{"formula": "HfSiO₄", "sg": "Fmmm, no. 69", "measured": "HfSiO4 (amorphous): band gap = 6.0 eV", "xc": "HSE06@PBE", "calculated energy band gap [eV]": 5.92}
{"formula": "ordered AlP₀.₅Sb₀.₅", "sg": "P3m1, no. 156", "case": "(112̄0) face, 8.2 Å slab", "xc": "LAK", "remark": "doubtful: it includes the strain energy of another functional's geometry", "E_surf [J/m^2]": 0.56}
{"formula": "ordered Ti₀.₆Zr₀.₄N", "sg": "C2/m, no. 12", "xc": "LAK", "remark": "doubtful: the k-mesh, or the interpolation on it, may be too coarse", "electronic density of states near the Fermi level (within about 0.4 eV) [states/eV per atom]": 0.395}
{"formula": "InGaSeTe", "sg": "P3m1, no. 156", "case": "2D form, thickness of 2 layers", "xc": "PBE+D3(BJ)", "mean distance to the closest neighbouring atom [Å]": 2.647, "height difference Δz between the highest and lowest atoms [Å]": 13.34, "mean interlayer distance [Å]": 8.133}
{"formula": "rock salt SrO", "measured": "volume = 17.01 Å³/atom (diffraction)", "xc": "DFT (PBE)", "average volume per atom [Å³/atom]": 17.7}
{"formula": "TiTaSiGe", "sg": "Pmmn, no. 59", "case": "(100) face, 3.6 Å slab", "xc": "r2SCAN meta-GGA", "electronic density of states near the Fermi level (within about 0.2 eV) [states/eV per atom]": 0.713}
{"formula": "Cd6ZnTe7", "sg": "Cm", "xc": "r2SCAN meta-GGA", "lattice constant a [Å]": 15.22, "b [Å]": 4.586, "unit cell dimension c [Å]": 13.80, "conventional unit cell angle β [deg]": 95.82}
{"formula": "InSnPBr", "sg": "R3m, no. 160", "case": "neutral Sn antisite on the P site (Sn_P), 28-atom cell, chemical potentials of the pure elements", "xc": "DFT (PBEsol)", "defect formation enthalpy ΔH_f [eV]": 0.56}
{"formula": "VSnS₄", "sg": "P2/m, no. 10", "case": "2D form, 1 monolayer", "xc": "PBE+D3(BJ)", "magnetic moment per atom [μB/atom]": 0.13}
{"formula": "HfSn₂S₅Se", "sg": "Cm, no. 8", "case": "2D form, 1 monolayer", "xc": "PBE+D3(BJ)", "calculated energy band gap [eV]": 0.58}
{"formula": "ZrTi₂N₃", "sg": "I4/mmm, no. 139", "case": "(110) face, 4.4 Å slab", "xc": "DFT (PBEsol)", "calculated energy band gap [eV]": 0.00}
{"formula": "D022 TaPd₃", "sg": "I4/mmm, no. 139", "case": "(100) face, 7.9 Å slab", "xc": "DFT-LDA", "vacuum work function [eV]": 5.05}
{"formula": "zinc-blende GeC", "sg": "F-43m", "xc": "DFT (PBE)", "G_Hill [GPa]": 146.1, "Hill-averaged Young's modulus [GPa]": 343.7, "C11 [GPa]": 314.5, "C12 [GPa]": 108.1, "C44 [GPa]": 184.4, "Poisson's ratio from the Hill-averaged bulk and shear moduli": 0.176}
{"formula": "Zr₂GaSb", "sg": "Amm2, no. 38", "xc": "PET-OMAD-S (machine-learned potential)", "average volume per atom [Å³/atom]": 20.5}
{"formula": "ordered Si₀.₅Ge₀.₅", "sg": "Iba2, no. 45", "case": "As-for-Si substitution (As_Si), dopant: As, 12.5%", "xc": "DFT (PBE)", "electronic density of states near the Fermi level (within about 0.4 eV) [states/eV per atom]": 0.258}
{"formula": "Si₂GeO₆", "sg": "C222, no. 21", "xc": "DFT (PBE)", "remark": "doubtful: the cell and its end members may not have kept one structure", "mixing energy relative to SiO₂ and GeO₂ in the P6422 structure [meV per atom]": 4.112}
{"formula": "Sc₅InN₆", "sg": "C2/m, no. 12", "xc": "DFT (PBEsol)", "hole effective mass (harmonic mean over directions) [m_e]": 0.475, "G_Hill [GPa]": 144.6, "Hill-averaged Young's modulus [GPa]": 351.8}
{"formula": "MgSnAs₂", "sg": "R3m, no. 160", "case": "(112̄0) face, 6.4 Å slab", "xc": "BLYP", "remark": "doubtful: it includes the strain energy of another functional's geometry", "E_surf [J/m^2]": 0.42}
{"formula": "TiCrC₂", "sg": "R3̄m, no. 166", "case": "(112̄0) face, 8.8 Å slab", "xc": "DFT (PBEsol)", "remark": "doubtful", "mean distance to the closest neighbouring atom [Å]": 1.980, "slab thickness between the outermost nuclei [Å]": 7.487, "shortest nearest-neighbor distance [Å]": 1.858}
{"formula": "Fe₂CoMn", "sg": "P4/mmm, no. 123", "xc": "DFT (PBEsol)", "average volume per atom [Å³/atom]": 10.8}
{"formula": "zinc blende CuBr", "case": "(110) face, 15.8 Å slab", "xc": "PW91", "remark": "doubtful: it includes the strain energy of another functional's geometry", "E_surf [J/m^2]": -0.04}
{"formula": "Ga₂AlAs₃", "sg": "P3m1, no. 156", "case": "(112̄0) face, 10.0 Å slab", "xc": "HSE06@PBE", "electron affinity (EA) [eV]": 4.04}
{"formula": "InLiO", "sg": "P4/mmm, no. 123", "case": "N-for-O substitution (N_O), 1-in-8 replacement", "xc": "DFT (PBEsol)", "substitutional energy [eV]": 4.25}
{"formula": "FeB-type HfSi", "case": "(100) face, 6.8 Å slab", "xc": "DFT (PBE)", "vacuum work function [eV]": 2.84}
{"formula": "ZrGa₃", "sg": "I4/mmm, no. 139", "case": "(100) face, 3.9 Å slab", "xc": "DFT (PBE)", "vacuum work function [eV]": 3.90}
{"formula": "Ga₃AlAs₃Sb", "sg": "P3m1, no. 156", "xc": "PBE+D4", "remark": "doubtful: it includes the strain energy of another functional's geometry", "formation enthalpy [eV atom⁻¹]": -0.24}
{"formula": "NiCuAl₂", "sg": "P4/mmm, no. 123", "case": "(110) face, 6.1 Å slab", "xc": "DFT (PBEsol)", "vacuum work function [eV]": 4.71}
{"formula": "Al₄In₂WO₁₂", "sg": "P1, no. 1", "xc": "r2SCAN meta-GGA", "formation enthalpy [eV atom⁻¹]": -2.62}
{"formula": "HfNbSnS₆", "sg": "P3m1, no. 156", "case": "Cl-for-S substitution (Cl_S) (site 5 of 6), 1-in-24 replacement", "xc": "DFT (PBE)", "remark": "doubtful: it includes the strain energy of another functional's geometry", "substitutional energy [eV]": -0.91}
{"formula": "CaPbF₄", "sg": "P2₁/m, no. 11", "case": "O-for-F substitution (O_F) (site 1 of 4), dopant: O, 6.25%", "xc": "PBEsol+D3", "calculated maximum bandgap in the neighbourhood of the Fermi energy [eV]": 3.812, "calculated energy of the lowest unoccupied state relative to the highest occupied state [eV]": 0.206}
{"formula": "TaV", "sg": "P2₁/m, no. 11", "case": "(100) face, 8.3 Å slab", "xc": "RPBE", "remark": "doubtful: it includes the strain energy of another functional's geometry", "E_surf [J/m^2]": 2.64}
{"formula": "Li₂AgSn", "sg": "F4̄3m, no. 216", "case": "Au-for-Ag substitution (Au_Ag), 1-in-8 replacement", "xc": "PW91", "electronic density of states near the Fermi level (within about 0.4 eV) [states/eV per atom]": 0.254}